compound; space group; system; method; remark; result; expt.
Co3PdSi4; R3; at 16 GPa; PBE; -; DOS within ~0.2 eV of E_F 0.401 states/eV per atom; -
β-H₂NiO₂; -; initially C2/m; r2SCAN+rVV10; -; magnetic moment per atom 0.40 μB per atom; -
cubic NaLiSiH₆; F4̄3m, #216; [111] axis strained uniaxially by +0.5%; PBEsol+D3(BJ); without LO-TO splitting; highest optical phonon frequency at Γ 1975 cm-1; -
monoclinic NaVO₂; C2/m, #12; (001) in-plane biaxial strain of -1%; PBEsol; -; "DOS within ~0.4 eV of E_F 0.531 states/eV per atom; largest local magnetic moment (spin contribution) 1.435 μ_B; strain energy per atom 1.884 meV/atom; half-trace of the in-plane stress tensor (compression negative) -2.716 GPa"; unstrained NaVO2 (C2/m): ordered moment 0.98 μB (powder, for V)
rhombohedral MgAl₂TiO₆; R3̄, #148; -; PBEsol; doubtful; effective mass of electrons 2.66 m0; -
C15 LaNi₂; -; (111) in-plane biaxial strain of +0.5%; MACE-MPA-0 (machine-learned potential); -; volume 16.6 Å³ per atom; unstrained LaNi2 (Fd-3m): volume 16.80 Å³/atom (diffraction)
trigonal YIn₂N₃; P3̄m1, #164; -; PBE; -; "ρ 7.337 g/cc; mean NN distance 2.386 angstrom; cell length a 3.407 angstrom; c-axis lattice parameter 8.116 angstrom; average In-site bond length (6 nearest neighbors) 2.385 angstrom"; -
monoclinic Na₃MnCPO₇; P2₁/m, #11; [010] axis strained uniaxially by +0.8%; MACE-MPA-0 (machine-learned potential); -; "strain energy per atom 0.188 meV/atom; axial stress under uniaxial loading (tensile positive) 0.590 GPa"; -
zinc-blende ZnSe; F-43m; +2% biaxial strain in the (111) plane; PBE; -; "strain energy per atom 6.339 meV/atom; half-trace of the in-plane stress tensor (compression negative) 2.205 GPa"; -
TiN; -; (111) in-plane biaxial strain of +2.4%; PBEsol; -; volume 9.6 Å³ per atom; unstrained TiN (Fm-3m): volume 9.49 Å³/atom (diffraction)
orthorhombic ordered Zr₀.₅Ti₀.₅VO₄; C222, #21; [100] axis strained uniaxially by -1.5%; PBEsol; -; computed E_g 0.00 eV; -
trigonal ordered Ga₀.₆₂₅Al₀.₃₇₅Te; P3m1, #156; -; PBE+D3(BJ); -; "ρ 5.008 g/cc; mean NN distance 2.573 angstrom; cell length a 4.072 angstrom; c-axis lattice parameter 33.48 angstrom; average Te-site bond length (3 nearest neighbors) 2.679 angstrom"; -